| compound | symmetry | case | method | remark | result | experiment |
|---|---|---|---|---|---|---|
| GaInLu2O6 | #164 | - | DFT (LDA) | - | average volume per atom 12.9 Å^3/atom | - |
| In2Mn3Re3C2 | #115 | - | WC | not the ground state; doubtful: it includes the strain energy of another functional's geometry | relative energy vs. P4mm ordering -26.08 meV per atom | - |
| ordered PdTe0.5Se1.5 | #7 | biaxially strained by -4.5% in the (001) plane, cell otherwise fixed | rev-vdW-DF2 | doubtful | shortest bond length from Te to its first coordination sphere 2.615 Å; longest Te–neighbour distance in the first coordination sphere 2.685 Å | - |
| RuMnP2 | #11 | - | DFT-PBEsol | - | average volume per atom 12.1 Å^3/atom | - |
| PbLi2NP | #123 | in the unit cell of Li2PbNAs | PBE+D3(BJ) | - | electronic density of states near the Fermi level (within about 0.2 eV) 0.520 states/eV per atom | - |
| TaHfSi2 | #71 | - | DFT-PBE | - | average volume per atom 16.7 Å^3/atom | - |
| Ba2ZrRuO6 | Fm-3m | on the lattice of Ba2TiRuO6 | SevenNet-l3i5 (machine-learned potential) | - | polycrystalline shear modulus in the Voigt-Reuss-Hill approximation 93.36 GPa; VRH Young's modulus 244.5 GPa; elastic stiffness coefficient c11 395.2 GPa; elastic stiffness coefficient c12 123.7 GPa; elastic stiffness coefficient c44 72.36 GPa; Poisson's ratio (Hill) 0.310 | - |
| B1 AgBr | - | P = 1.5 GPa | LAK | - | average volume per atom 25.4 Å^3/atom | AgBr (Fm-3m) at ambient pressure: volume = 24.07 Å³/atom (diffraction) |